How well do first-principles methods describe Fe2As2O7·2H2O (P21/c)?

Volume: calculated: r²SCAN+U 10.71 Å³/atom | lab: 10.61 Å³/atom (120 K, diffraction)